Simulation summary

When MgVSiO4 (P4122, no. 91) is calculated with r2SCAN meta-GGA, the volume is 9.6 Å³/atom.

When lanthanum niobate (P21/c, no. 14) is calculated with r2SCANh, the volume is 14.2 Å³/atom. Measurements on LaNbO4 (C2/c) find a volume of 13.85 Å³/atom (diffraction).